RuFe3Ga4 (P4/mmm); vdW-DF2; cell volume per atom: 13.6 Å³ per atom
C22H24S2 (P-1), at 3 GPa; rVV10 (remark: doubtful: the cell isn't fully relaxed); cell volume per atom: 7.9 Å³ per atom; vs experimental value: C22H24S2 (P-1) at ambient pressure: volume 9.79 Å³/atom (300 K, diffraction)
BaAg4Sn (No. 216); GGA-PBEsol; cell volume per atom: 21.6 Å³ per atom
LaC2 (lanthanum dicarbide) (No. 225); rSCAN; cell volume per atom: 17.8 Å³ per atom; vs experimental value: LaC2 (I4/mmm): volume 16.95 Å³/atom (diffraction)
Au5Sn (R32), -3% biaxial strain in the (0001) plane; HSE; cell volume per atom: 17.9 Å³ per atom; vs experimental value: unstrained Au5Sn (R32): volume 17.88 Å³/atom (diffraction)
ZrCoSi (No. 62), +1.2% biaxial strain parallel to (010); r²SCAN+rVV10; cell volume per atom: 14.7 Å³ per atom
Li (I4/mmm); GGA-PBEsol; cell volume per atom: 20.2 Å³ per atom; vs experimental value: Li (Im-3m): volume 21.61 Å³/atom (293 K, diffraction)
NbVN2 (No. 44); vdW-DF; cell volume per atom: 10.2 Å³ per atom